First-principles data

r²SCAN+rVV10 predicts that BeZnBr7Cl (C2/c, #15) has a formation energy of -0.70 eV per atom.
r²SCAN+rVV10 gives HfBaN2 (P4/nmm, #129) a formation energy of -1.64 eV per atom.
r²SCAN+rVV10 gives AlNaSeS (Ima2, #46) a formation energy of -1.28 eV per atom.
r²SCAN+rVV10 gives InOF (Fddd) a formation energy of -2.36 eV per atom.
r2SCAN meta-GGA predicts that OsTcWSc (F-43m, #216) has a formation energy of -0.33 eV per atom.
r²SCAN+rVV10 gives CuBaSb (P63/mmc, #194) a formation energy of -0.84 eV per atom.
r²SCAN+D3 gives BaIrN (P4/mmm) a formation energy of -0.71 eV per atom.
r2SCAN meta-GGA predicts that ordered Cs0.5Na0.5Se (R-3m, #166) has a formation energy of -0.68 eV per atom.
r2SCAN meta-GGA predicts that Zr3Y2O9 (P1, #1) has a formation energy of -3.80 eV per atom.
r²SCAN+rVV10 predicts that anatase-type TaON has a formation energy of -2.14 eV per atom.
r2SCAN meta-GGA gives Ti2Ge2AsTe (P4mm) a formation energy of -0.58 eV per atom.
r2SCAN meta-GGA gives AgTaS3 (Cmcm) a formation energy of -0.80 eV per atom.
r2SCAN meta-GGA gives CaAgSb (P-62m) a formation energy of -0.81 eV per atom.
r2SCAN meta-GGA predicts that Rh2Ba6KAs (P-3m1, #164) has a formation energy of -0.43 eV per atom.
r2SCAN meta-GGA gives Pb2(BO3)F (P1) a formation energy of -2.01 eV per atom.
r2SCAN meta-GGA gives Sn3Ti5Se (P63/mcm, #193) a formation energy of -0.59 eV per atom.
r2SCAN meta-GGA predicts that rock salt YP (Fm-3m, #225) has a formation energy of -1.87 eV per atom. As measured, YP (Fm-3m) has a formation enthalpy of -1.6 eV/atom (NaCl type).
r²SCAN+rVV10 predicts that AcKSiSe4 (P21, #4) has a formation energy of -1.52 eV per atom.
HSE06+D3 predicts that BiBaK (Pnma, #62) has a formation energy of -0.88 eV per atom.
DFT (PBEsol) predicts that CrB-type PdZr has a formation energy of -0.67 eV per atom. As measured, PdZr (Cm) has a formation enthalpy of -122.6 kJ/mol (high-temperature mixing calorimetry at 1400 K).
r2SCAN meta-GGA gives CaTl2O2 (R-3m, #166) a formation energy of -1.71 eV per atom.
r²SCAN+rVV10 predicts that LiInSnTe4 (I-4) has a formation energy of -0.47 eV per atom.
r2SCAN meta-GGA predicts that InNa3Cl4 (R3m, #160) (no spin) has a formation energy of -1.73 eV per atom.
r2SCAN meta-GGA predicts that Ru2NdB2 (Fddd, #70) has a formation energy of -0.59 eV per atom.
rev-vdW-DF2 predicts that NH3OF4 (R3, #146) has a formation energy of -1.24 eV per atom.
r2SCAN meta-GGA predicts that VNbK2O6 (Pm, #6) has a formation energy of -2.61 eV per atom.
r2SCAN meta-GGA predicts that SnAuHf (P63mc, #186) has a formation energy of -0.31 eV per atom.
r2SCAN meta-GGA predicts that BeLa2O4 (Pnma, #62) has a formation energy of -3.35 eV per atom.
r2SCAN meta-GGA gives Cu2HgO4 (I41/a) a formation energy of -0.56 eV per atom.
HSE06 hybrid DFT gives SnYLi (P63mc, #186) a formation energy of -0.77 eV per atom.
r²SCAN+rVV10 gives Ba2N (R-3m, #166) a formation energy of -0.64 eV per atom.
r²SCAN+rVV10 predicts that Sc2AsCl2 (P-3m1) has a formation energy of -2.07 eV per atom.